Computed values

* Ag$_{2}$TeI$_{6}$ (R-3, #148): rVV10 (remark: without LO-TO splitting) top optical phonon 139 cm⁻¹
* PtPd2Si2 (P4/mbm): MACE-MPA-0 (machine-learned potential) (remark: without LO-TO splitting) top optical phonon 387 cm⁻¹
* TiNb3 (Immm): HSE06 hybrid DFT (remark: without LO-TO splitting) top optical phonon 220 cm⁻¹
* tin disulfide (Fd-3m, #227), -3.6% uniaxial strain along [001]: HSE06 hybrid DFT (remark: without LO-TO splitting) top optical phonon 333 cm⁻¹ [measured: unstrained SnS2 (P-3m1): highest zone-centre phonon = 339 cm⁻¹ (single crystal, room-temperature far-infrared reflectivity)]
* KNaAg$_{2}$C$_{4}$N$_{4}$ (P2/m, #10), at 2 GPa: r2SCAN meta-GGA (remark: without LO-TO splitting) top optical phonon 2213 cm⁻¹
* InAl$_{5}$AsSb$_{5}$ (P3m1, #156), +3% biaxial strain in the (11-20) plane, other dimensions held: DFT (PBEsol) (remark: without LO-TO splitting) top optical phonon 328 cm⁻¹
* Cu$_{2}$HgPbS$_{4}$ (I-42m, #121), at 2 GPa: DFT (PBEsol) (remark: without LO-TO splitting) top optical phonon 305 cm⁻¹
* RuAsTe (P2$_{1}$/c, #14): DFT (PBEsol) (remark: without LO-TO splitting) top optical phonon 302 cm⁻¹
* YInSe$_{3}$ (P3m1, #156): MACE-MPA-0+D3(BJ) (machine-learned potential) (remark: without LO-TO splitting) top optical phonon 247 cm⁻¹
* InGaPSb (P3m1), +4.5% shear strain between [0001] and [1-100]: DFT (PBEsol) (remark: without LO-TO splitting) top optical phonon 327 cm⁻¹
* AuSbAs2 (I-42d): r2SCAN meta-GGA (remark: without LO-TO splitting) top optical phonon 204 cm⁻¹
* Pt$_{2}$CuAl (P4mm, #99): PET-MAD-S 1.6 (machine-learned potential) (remark: without LO-TO splitting) top optical phonon 296 cm⁻¹
* Ti$_{2}$PtPdGa$_{2}$ (P-6m2, #187), at 12 GPa: DFT (PBEsol) (remark: without LO-TO splitting) top optical phonon 326 cm⁻¹
* Bi$_{2}$Sc$_{2}$AlN$_{5}$ (R3m, #160): r2SCAN meta-GGA (remark: without LO-TO splitting) top optical phonon 616 cm⁻¹
* Co3Al (Fm-3m): optPBE-vdW (remark: without LO-TO splitting) top optical phonon 339 cm⁻¹
* CoNi$_{5}$ (Cmmm, #65): r2SCAN meta-GGA (remark: without LO-TO splitting) top optical phonon 297 cm⁻¹